Formula & Space group & System & Method & Remark & Result & experimental value \\
\hline
yttrium orthoaluminate (YAlO$_3$) & R$\bar{3}$c & - & mBJ & - & calculated smallest valence-to-conduction band gap at the same k-point 6.198 eV & - \\
Ni$_3$Sn$_2$Sb$_2$ & C2/m & sheared by +0.75% between the [010] and [100] axes & PBEsol & - & N(E) within ~0.2 eV of E$_F$ 0.432 states/eV per atom; total energy per atom referenced to zero strain 0.157 meV per atom; τ$_{shear}$ 0.381 GPa & - \\
zirconium silicate (ZrSiO$_4$) & F$\bar{4}$3m & - & MACE-MPA-0 (machine-learned potential) & - & V/N 24.1 Å^3/atom & ZrSiO4 (I41/amd): volume 10.95 Å³/atom (diffraction) \\
h-BN & P63/mmc & -1.5% biaxial strain in the (0001) plane & rev-vdW-DF2 & - & a 2.474 Å; unit cell dimension c 6.569 Å; density 2.367 g/cm^3; average nearest-neighbor distance 1.428 Å; min. B–1NN distance 1.428 Å; first-shell B bond distance (max.) 1.428 Å & unstrained BN (hexagonal, P63/mmc): density 2.25 g/cm³ (theoretical); unstrained BN (hexagonal, graphite type, P63/mmc): a = 2.51, c = 6.69 Å (298 K) \\
β-germanium telluride & - & - & LDA & - & compression modulus 60 GPa & GeTe (R3m): bulk modulus 36.7 GPa (resonant ultrasound spectroscopy at room temperature) \\
Ba$_2$CaTi$_3$O$_9$ & P$\bar{3}$m1 & - & LDA & - & CBM effective mass 0.55 mₑ & - \\
silica (SiO$_2$) & P6$_4$22 & (0001) in-plane biaxial strain of -0.8% & PBEsol & - & V/N 13.8 Å^3/atom & unstrained SiO2 (P6222): volume 13.23 Å³/atom (diffraction) \\
ordered W$_{0.5}$Mo$_{0.5}$N & P3m1 & ε$_{biax}$ = -3% in the (0001) plane, all other strains zero & RPBE & - & N(E) within ~0.2 eV of E$_F$ 0.334 states/eV per atom & - \\
YSc$_2$InN$_4$ & Pmm2 & (001) in-plane biaxial strain of -2% & HSE06 & - & calculated smallest valence-to-conduction band gap at the same k-point 1.686 eV & - \\
Pb$_2$ZrHfO$_6$ & P4mm & - & PBEsol & - & E$_{form}$ -2.61 eV atom⁻¹ & - \\
VSnS4 & P2/m & +3% biaxial strain in the (100) plane, other dimensions held & PBE+D3(BJ) & - & net magnetization 0.13 Bohr magnetons per atom & - \\
Pb$_7$Si & P3m1 & - & r2SCAN & - & density 7.913 g/cm^3; average nearest-neighbor distance 2.891 Å; a 4.767 Å; unit cell dimension c 15.76 Å; mean bond length between the Pb site and its 4 nearest neighbours 2.954 Å & - \\
Mn$_3$Fe$_4$Ni & C2/m & - & RPBE & doubtful & N(E) within ~0.2 eV of E$_F$ 1.215 states/eV per atom; DOS spin polarization near E$_F$ 6.91 %; maximum spin magnetic moment on a single atom 2.351 Bohr magnetons & - \\
ordered ZnSe$_{0.5}$Te$_{0.5}$ & P3m1 & - & LDA & doubtful: the gap is so narrow that the bands may be inverted & m$_h$* (harmonic average over directions) 0.135 mₑ & - \\
ordered ZrS$_{1.5}$Te$_{0.5}$ & P3m1 & (0001) in-plane biaxial strain of -3% & PBE+rVV10L & - & calculated energy band gap 0.00 eV & - \\
Si2CGe & P3m1 & -3.6% uniaxial strain along [0001] & r2SCAN & - & min. optical phonon freq. at Γ (imag. as negative) 93.39 cm^-1 & - \\
HfSiO4 & C2/m & - & PBEsol & - & E$_{form}$ -3.13 eV atom⁻¹ & HfSiO4 (hafnon (zircon structure), I41/amd): formation enthalpy -2050.6 kJ/mol (298 K, drop solution calorimetry) \\
hexagonal tungsten carbide & - & (0001) in-plane biaxial strain of +1.5% & PBE & - & a 2.968 Å; unit cell dimension c 2.834 Å; density 15.04 g/cm^3; average nearest-neighbor distance 2.224 Å; min. C–1NN distance 2.224 Å; first-shell C bond distance (max.) 2.224 Å & unstrained WC (P-6m2): density 15.5 g/cm³ (ceramic, typical value); unstrained WC (hexagonal, MoC type, P-6m2): a = 2.9, c = 2.831 Å \\
molybdenum diselenide (MoSe$_2$) & - & ultrathin sheet, -1.2% in-plane uniaxial strain perpendicular to the shortest lattice vector & PBE & - & EA 3.79 eV & - \\
TaWMo$_2$ & P2/m & - & PET-MAD-S 1.6 (machine-learned potential) & - & Voigt–Reuss–Hill shear modulus 94.09 GPa; Young's modulus (Voigt–Reuss–Hill average) 243.4 GPa; Poisson's ratio from the Hill-averaged bulk and shear moduli 0.293; longitudinal acoustic velocity (polycrystalline average) 4.762 km s⁻¹; S-wave velocity of the polycrystalline material 2.575 km s⁻¹; Debye temperature (elastic) 337.5 K & - \\
CoNiGeSi & P2$_1$ & (010) in-plane biaxial strain of -1.5% & RPBE & - & N(E) within ~0.2 eV of E$_F$ 0.451 states/eV per atom & - \\
delta-hafnium nitride & - & - & LAK & - & N(E) within ~0.2 eV of E$_F$ 0.289 states/eV per atom; ⟨v$_F$⟩ 11.26 10⁵ m/s & - \\
Ge$_2$SbGaTe$_5$ & P3m1 & at 3 GPa & rSCAN & - & N(E) within ~0.2 eV of E$_F$ 0.239 states/eV per atom & - \\
GeSnS$_2$Se$_2$ & - & ultrathin sheet & PBEsol & - & average nearest-neighbor distance 2.497 Å; geometric thickness (center to center of the outermost atoms) 3.109 Å; a 3.613 Å; unit-cell edge length b 6.249 Å; mean bond length between the Ge site and its 6 nearest neighbours 2.519 Å & - \\
Na$_2$Bi$_2$S$_3$Se & Imm2 & ε_[001] = +1.6%, uniaxial & GLLB-SC & doubtful: the k-points may have missed a band edge, or a crossing of bands & calculated smallest valence-to-conduction band gap at the same k-point 1.717 eV & - \\
AlIn3P4 & P-43m & - & PBEsol & without LO-TO splitting & ω$_{max}$(Γ) 394 cm^-1 & - \\
Na$_7$LiB$_4$O$_{10}$ & P1 & (001) in-plane biaxial strain of +1% & PBE & doubtful & m$_h$* (harmonic average over directions) 6.190 mₑ & - \\
W$_2$Mo$_2$SeTe$_7$ & P3m1 & - & PBE & - & calculated energy band gap 0.55 eV & - \\
Sn$_2$GeSi$_3$N$_8$ & Pm & ε$_{biax}$ = -3% in the (001) plane, all other strains zero & PBEsol & - & average nearest-neighbor distance 1.773 Å; min. Sn–1NN distance 1.953 Å; first-shell Sn bond distance (max.) 2.078 Å & - \\
NiSnAs$_2$ & R3m & - & r2SCAN & - & calculated energy band gap 0.00 eV & - \\
CoSi & P63/mmc & - & TPSS & doubtful & ⟨v$_F$⟩ 3.533 10⁵ m/s & - \\
alpha-bismuth ferrite & - & (0001) in-plane biaxial strain of -3% & SCAN & not the ground state & net magnetization 0.97 Bohr magnetons per atom & BiFeO3 (perovskite): saturation moment per atom 0.01 μB (in a saturating field, 5 K, weak ferromagnetism of canted antiferromagnet, epitaxial film, SQUID magnetometry) \\